[rMS-RPBEl] NbAu2 in P6/mmm, +2% biaxial strain in the (0001) plane: average volume per atom = 17 Å³/atom [experimental value: unstrained NbAu2 (P6/mmm): volume = 16.89 Å³/atom (diffraction)]
[r2SCAN] Sr2LaWO6 in C2/m, -0.5% biaxial strain in the (001) plane: average volume per atom = 15 Å³/atom
[HSE06] As3Mg2Ni10P in #5, ε_biax = +1.5% in the (010) plane: average volume per atom = 13 Å³/atom
[r2SCAN] CoFeNiV in #47 (remark: doubtful): average volume per atom = 11 Å³/atom
[r2SCAN] ZrCoGa2 in Cmcm: average volume per atom = 15 Å³/atom
[GAM] L10 VIr in P4/mmm: average volume per atom = 14 Å³/atom [experimental value: volume = 14.00 Å³/atom (diffraction)]
[rev-vdW-DF2] CaCl4Sn in #12: average volume per atom = 29 Å³/atom
[PBEsol] NiRh3Co4 in P4mm, -1.5% uniaxial strain along [110]: average volume per atom = 12 Å³/atom
[r2SCAN] AsPSr2Zn in #36: average volume per atom = 26 Å³/atom
[PBEsol] BaPbTi2O6 in Amm2: average volume per atom = 13 Å³/atom
[LDA] C2H2N6O4 in #14, external pressure of 3 GPa: average volume per atom = 9 Å³/atom [experimental value: C2H2N6O4 (P21/c) at ambient pressure: volume = 11.47 Å³/atom (293 K, diffraction)]
[EAM (force field)] FeCo2Pt5 in Amm2: average volume per atom = 13 Å³/atom
[PBEsol] AgAu8Sn2 in #12, under uniaxial strain of -1.5% in the [100] direction: average volume per atom = 18 Å³/atom
[PBEsol] MnP-type IrSi in #62, ε_biax = +1% in the (001) plane: average volume per atom = 14 Å³/atom [experimental value: unstrained IrSi (Pnma): volume = 13.99 Å³/atom (diffraction)]
[LDA] AgBaCuSe2 in #67: average volume per atom = 23 Å³/atom
[HISS] Na2Li2CaBi2 in R-3m: average volume per atom = 27 Å³/atom
[SevenNet-l3i5 (machine-learned potential)] Si4Ge3Sn in Pmm2, +4.5% biaxial strain in the (010) plane: average volume per atom = 25 Å³/atom
[PET-OMAD-S (machine-learned potential)] OSc3 in #182, ε_biax = +0.5% in the (0001) plane: average volume per atom = 17 Å³/atom
[r2SCAN] Al3Nb2Ni in #194: average volume per atom = 15 Å³/atom
[PET-OMat-S (machine-learned potential)] PtSn4-type IrSn4, under uniaxial strain of +1% in the [001] direction: average volume per atom = 24 Å³/atom [experimental value: unstrained IrSn4 (I41/acd): volume = 22.66 Å³/atom (diffraction)]
[rVV10] C4H6O2Se2 in #2: average volume per atom = 11 Å³/atom
[PBEsol] Sc2Ni9Ga in P4/mmm: average volume per atom = 12 Å³/atom
[LDA] HfZr in P-6m2, +2% biaxial strain in the (0001) plane: average volume per atom = 22 Å³/atom
[PBEsol] BiTe in #225, ε_biax = +0.75% in the (001) plane: average volume per atom = 33 Å³/atom [experimental value: unstrained BiTe (Fm-3m): volume = 33.85 Å³/atom (diffraction)]